Simulation summary

[GGA-PBEsol] CdMgZnTe3 in Cc: volume = 31.7 Å^3/atom
[HSE] CuY₃Zn₂ in P4/mmm: incompressibility = 63 GPa
[r²SCAN] thortveitite-type Ge₂O₇Sc₂ in C2/m, -1.5% biaxial strain in the (100) plane: volume = 12.3 Å^3/atom
[GGA-PBEsol] CuGaO₂ in I-42d: formation energy from the elements = -1.20 eV atom⁻¹
[GGA-PBEsol] Ta2CrMn2Fe in C2/m: incompressibility = 251 GPa
[HSE] Br₃Hg₃N in Pm: formation energy from the elements = -0.07 eV atom⁻¹
[SOGGA] SiTiZr in Fmmm: density of electronic states g(E) within roughly 0.2 eV on either side of the Fermi level = 0.682 states/eV per atom
[PET-OMAD-S (machine-learned potential)] beta-Ga₂O₃ in C2/m, +3% biaxial strain in the (010) plane: strain energy per atom = 19.52 meV per atom, average in-plane stress (tensile positive) = 9.415 GPa
[r2SCAN+rVV10] AgBO₂ in C2/c: volume = 11.9 Å^3/atom
[WC] MoTe₂ in P-6m2: computed lowest direct bandgap = 1.069 eV [lab value: MoTe2 (P63/mmc): smallest direct gap = 1.03 eV (room-temperature photoluminescence)]
[GGA-PBEsol] Fe₅V₃ in R32 (remark: doubtful): density of electronic states g(E) within roughly 0.2 eV on either side of the Fermi level = 1.026 states/eV per atom, spin polarization around the Fermi energy = -12.57 %, G_Hill = 111.1 GPa, polycrystalline Young's modulus (Hill) = 284.6 GPa, elastic stiffness coefficient c11 = 357.0 GPa, elastic stiffness coefficient c12 = 139.2 GPa
[r²SCAN] ordered BaS₀.₅Te₀.₅ in P4/mmm: relative total energy (R-3m phase taken as zero) = 59.54 meV per atom
[HISS] BeP₄PbSnZn in I-4: CBM effective mass = 0.32 m_0
[r2SCAN+D3(BJ)] Hf3TaS6Te2 in C2/m: avg. distance from Te to its 3 NNs = 2.845 Å
[r2SCAN+D3(BJ)-ATM] BiCsF₆KRb in R3: highest Γ-point phonon frequency of the simulation cell = 448.0 cm⁻¹
[MACE-MPA-0 (machine-learned potential)] LaNiSi in I4₁md (remark: without LO-TO splitting): ω_max(Γ) = 269 cm⁻¹